[HSE06 hybrid DFT] KCuZnS2 (I-4m2): calculated band gap = 2.6 eV
[HSE06 hybrid DFT] tin(II) chloride fluoride (Pnma): calculated band gap = 4.3 eV
[r2SCAN+rVV10] β-bismuth monoiodide: calculated band gap = 0.9 eV; vs measured: band gap = 0.12 eV (at 316 K, by angle-resolved photoemission, on a single crystal)
[HSE06 hybrid DFT] cobalt phosphosulfide (P2/m): calculated band gap = 0.0 eV; vs measured: CoPS (pyrite-type derivative, tetragonal): band gap = 0.4 eV (298 K)
[r2SCAN meta-GGA] Hf4Nb3Pt (Im-3m): calculated band gap = 0.0 eV
[HSE06 hybrid DFT] Sb2TeI2O15 (R3c): calculated band gap = 2.8 eV
[HSE06 hybrid DFT] potassium nitrate (P6322): calculated band gap = 5.0 eV
[r2SCANh] Cd2TlAsTe (P3m1): calculated band gap = 0.9 eV
[HSE06 hybrid DFT] CaMn2Bi2 (P-3m1): calculated band gap = 0.9 eV
[HSE06 hybrid DFT] Cu2NiMnO6 (R3): calculated band gap = 2.0 eV
[DD-RSH-CAM with spin-orbit coupling] sodium iodide (P63/mmc): calculated band gap = 5.8 eV; vs measured: NaI (phase not stated): band gap = 5.9 eV (Tl-activated phosphor host)
[G0W0 with spin-orbit coupling] bismuth pentafluoride (I4/m): calculated band gap = 5.9 eV